formula	symmetry	functional	remark	E$_{form}$ [eV atom⁻¹]	measured
rhombohedral PbHgTe$_{2}$	R$\bar{3}$m	DFT-PBE	-	-0.28	-
orthorhombic TaOS	Cmmm	PW91	doubtful: it includes the strain energy of another functional's geometry	-1.70	-
tetragonal LaCo$_{2}$As$_{2}$	I4/mmm	DFT-PBE	-	-0.76	-
hexagonal PtSi	P6$_{3}$mc	AM05	-	-0.35	PtSi (Pnma): formation enthalpy -120 kJ/mol (298.15 K)
cubic CaCu$_{3}$Pt$_{4}$O$_{12}$	Im$\bar{3}$	WC	doubtful: it includes the strain energy of another functional's geometry	-0.86	-
orthorhombic ordered AlAs$_{0.5}$P$_{0.5}$	Imm2	DFT-PBEsol	-	-0.10	-
hexagonal Fe$_{2}$Mo	P6$_{3}$/mmc	LAK	doubtful: it includes the strain energy of another functional's geometry	0.32	-
orthorhombic CaMnBiBr	Pmm2	MACE-MPA-0 (machine-learned potential)	not the ground state; doubtful: it relaxed to a cell whose proportions differ from the given one's by over 8%	-0.58	-
tetragonal BaPbZr$_{2}$O$_{6}$	I4mm	DFT-PBEsol	-	-2.96	-
cubic Nb$_{6}$ZnSn	Pm$\bar{3}$	revPBE	doubtful: it includes the strain energy of another functional's geometry	-0.02	-
tetragonal ordered Hg$_{0.5}$Mg$_{0.5}$Se$_{0.5}$Te$_{0.5}$	P4/mmm	DFT-r2SCAN	doubtful: it includes the strain energy of another functional's geometry	-0.59	-
trigonal Si$_{2}$C	P3m1	MACE-MPA-0 (machine-learned potential)	-	0.10	-